Computed values

1. orthorhombic O5PRbTi [Pna21]: vdW-DF3-opt2 C33 164 GPa, C44 54.1 GPa, C66 44.8 GPa
2. α-LiO4PZn: HSE06 hybrid DFT calculated band gap 6.26 eV
3. ZrW2O8 [P213]: HSE06 hybrid DFT isotropic shear modulus 34.4 GPa, tensile modulus (isotropic) 92.6 GPa, isotropic Poisson's ratio 0.346, C11 157 GPa, C12 71.9 GPa, C13 71.9 GPa; vs lab value: C11 = 127.6 GPa (alpha, cubic, single crystal, 300 K, pulse-echo ultrasound), C12 = 75.5 GPa (0 K, resonant ultrasound)
4. EuIn2As2 [P63/mmc]: B3LYP V/N 29.6 Å^3/atom; vs lab value: volume = 27.42 Å³/atom (90 K, diffraction)
5. trigonal Ba3NiO9Ta2 [P-3m1]: B3LYP ΔEf -3.06 eV atom⁻¹
6. A-type O3Pr2 [P-3m1], using the r²SCAN-relaxed structure: LAK (remark: 4f levels left out) calculated band gap 4.28 eV; vs lab value: band gap = 3.9 eV (single crystal, optical absorption edge)
7. hcp Os: HSE06+D3 isotropic shear modulus 329 GPa, tensile modulus (isotropic) 807 GPa, isotropic Poisson's ratio 0.224, C11 900 GPa, C12 264 GPa, C13 260 GPa; vs lab value: shear modulus = 275.2 GPa (single crystal, Hill average of measured single-crystal constants), Young's modulus = 675.2 GPa (single crystal, Hill average of measured single-crystal constants), Poisson's ratio = 0.25 (hexagonal, 293 K), C11 = 749.5 GPa (single crystal, 300 K), C12 = 229.9 GPa (single crystal, 300 K), C13 = 217.8 GPa (single crystal, 300 K)
8. lacunar spinel GaSe8V4 [F-43m]: r2SCAN+D3 net magnetic moment μ 0.38 μ_B/atom; vs lab value: GaSe8V4 (rhombohedral distorted lacunar spinel, R3m): saturation moment per atom = 0.06538 μB (1.8 K, SQUID magnetometry)
9. alpha-MnMoO4 [C2/m]: vdW-DF3-opt2 calculated band gap 1.23 eV
10. cubic Br4Ti: OFR2 unit-cell parameter a 11.125 Å; vs lab value: a = 11.27 Å (D1_1 (SnI4 type), diffraction)
11. rock salt LaN [Fm-3m]: r2SCAN0 calculated minimum vertical gap between the valence and conduction bands 1.63 eV
12. YNiGe3 [Cmmm]: B3LYP V/N 18.6 Å^3/atom
13. orthorhombic F2S3SnSr2 [Pnma]: optB86b-vdW V/N 20.8 Å^3/atom; vs lab value: volume = 20.79 Å³/atom (diffraction)
14. KTaO3 [Pm-3m], on the r2SCAN structure: CAM-B3LYP calculated minimum vertical gap between the valence and conduction bands 7.22 eV; vs lab value: smallest direct gap = 4.15 eV (295 K, spectroscopic ellipsometry)
15. orthorhombic BaIn2La2S7 [Pbam]: revPBE+D3 ΔEf -1.68 eV atom⁻¹
16. Ba2In2Se5 [Pbca], on the r2SCAN+rVV10 structure: HSE06 with spin-orbit coupling calculated minimum vertical gap between the valence and conduction bands 2.27 eV
17. cubic TeZn: HSE06 hybrid DFT static dielectric constant 10.1; vs lab value: static permittivity = 10.4 (cubic, 300 K)
18. C14 ScMn2 [P63/mmc]: BLYP unit-cell parameter a 4.918 Å, c-axis lattice parameter 8.275 Å; vs lab value: a = 5.03, c = 8.19 Å (MgZn2 type (C14))
19. AgIO3 [Pca21]: HSEsol ΔEf -0.26 eV atom⁻¹; vs lab value: formation enthalpy = -171 kJ/mol, or -0.355 eV per atom (at 298 K, from a thermochemical table)
20. hexagonal CdSe: rVV10 bulk modulus 46 GPa; vs lab value: bulk modulus = 55 GPa
21. gamma'-Bi2MoO6: r2SCANh calculated band gap 3.72 eV; vs lab value: Bi2MoO6 (γ, Pca21): optical gap = 2.7 eV
22. scheelite-type O4PbW, crystal structure from r2SCAN with D4 dispersion: r2SCAN meta-GGA (remark: of the electrons alone, at long wavelengths) real part of the refractive index 2.14, n_max − n_min 0.0606; vs lab value: refractive index = 2.2 (stolzite, at 589 nm, natural mineral), size of the birefringence = 0.08 (stolzite, at 589 nm)
23. hexagonal Laves phase GdRu2: vdW-DF2 V/N 19.5 Å^3/atom
24. cubic MnPd [Pm-3m]: LAK ΔEf -0.47 eV atom⁻¹